Computed values

Q: What does r2SCAN give for V6O in P-31m (on the lattice of Fe6O)?
A: The calculated energy band gap is 0.00 eV.

Task: estimate the r2SCAN result for Rb2AgP in Cmcm.
Answer: atomic volume 31.3 A^3/atom

Q: What does PBEsol give for YScO3 in Pnma, No. 62 (-1% strain applied along the [001] axis)?
A: The atomic volume is 12.0 A^3/atom.

Task: estimate the PET-OMAD-S (machine-learned potential) result for Cs2TlBr3 in Immm, No. 71.
Answer: atomic volume 42.4 A^3/atom

Q: What does LDA give for Ti2FeIr2CuGa2 in P-4m2, No. 115 (100% unlike-species pairs, P-4m2 ordering)?
A: The net magnetization is 0.02 μB/atom.

Task: estimate the r²SCAN+D3(BJ) result for Kr in Fm-3m, No. 225 (at p = 8 GPa).
Answer: atomic volume 28.4 A^3/atom

Q: What does r2SCAN give for Mo5Ru in P4/mmm, No. 123?
A: The N(E) within ~0.2 eV of E_F is 0.975 states/eV per atom.

Q: What does HSE06 give for BaRhO6Br in P312, No. 149?
A: The calculated lowest direct bandgap is 2.090 eV.

Task: estimate the MACE-MPA-0 (machine-learned potential) result for InNbO4 in P2/c, No. 13.
Answer: atomic volume 12.6 A^3/atom
When it is measured, the volume is 11.96 Å³/atom (diffraction).

Q: What does HSE06+D3 give for Ca2PbCl6 in P-31m, No. 162 (+1.5% (0001) biaxial strain, out-of-plane dimension fixed)?
A: The calculated energy band gap is 5.08 eV.

Task: estimate the GFN1-xTB (tight binding) result for InAl3P4 in Amm2 (+2% biaxial strain in the (100) plane).
Answer: strain energy per atom 7.191 meV per atom and average in-plane stress (σ_xx + σ_yy)/2 (tensile > 0) 2.506 GPa

Q: What does PET-OMat-S (machine-learned potential) give for FeIr2 in Fmmm, No. 69?
A: The ΔE_f is -0.04 eV per atom.

Task: estimate the HSE06 result for Y3Ga2PbGe in Cm.
Answer: atomic volume 23.8 A^3/atom

Q: What does r2SCAN give for La2Hf2O7 in P21, No. 4 (cell parameters taken from La2Ti2O7)?
A: The calculated lowest direct bandgap is 4.634 eV.

Task: estimate the MS1 result for NaAc2FeSe6 in Fm-3m, No. 225.
Answer: ΔE_f -1.03 eV per atom

Q: What does PET-OMat-S (machine-learned potential) give for Hf2Ni4ZnGa in P-31m, No. 162?
A: The bulk modulus B_0 is 158 GPa.